Benchmark for Ruddlesden-Popper Ba2ZrO4

Lattice constant a
- expt.: 4.205 Å (diffraction)
- calculated, DFT-HSE06: 4.187 Å
- calculated, DFT-PBEsol: 4.173 Å
- calculated, DFT-PBE: 4.225 Å
- calculated, DFT-r2SCAN: 4.196 Å

Volume
- expt.: 17.16 Å³/atom (diffraction)
- calculated, PET-OMAD-S+D3(BJ) (machine-learned potential): 16.28 Å³/atom
- calculated, DFT-PBE: 17.3 Å³/atom
- calculated, DFT-r2SCAN: 16.95 Å³/atom
- calculated, PET-OMAD-S (machine-learned potential): 16.65 Å³/atom
- calculated, r2SCAN+SOC: 16.94 Å³/atom
- calculated, DFT-PBEsol: 16.58 Å³/atom
- calculated, CHGNet 0.3.0 (machine-learned potential): 17.57 Å³/atom
- calculated, DFT (LDA): 16.17 Å³/atom
- calculated, r2SCAN0: 16.71 Å³/atom
- calculated, SOGGA: 16.46 Å³/atom
- calculated, PW91: 17.28 Å³/atom
- calculated, rigid-ion Morse (force field): 17.04 Å³/atom
- calculated, DFT-HSE06: 16.8 Å³/atom
- calculated, MS1: 17.05 Å³/atom

Lattice constant c
- expt.: 13.587 Å (diffraction)
- calculated, DFT-r2SCAN: 13.47 Å
- calculated, DFT-HSE06: 13.42 Å
- calculated, DFT-PBE: 13.58 Å
- calculated, DFT-PBEsol: 13.39 Å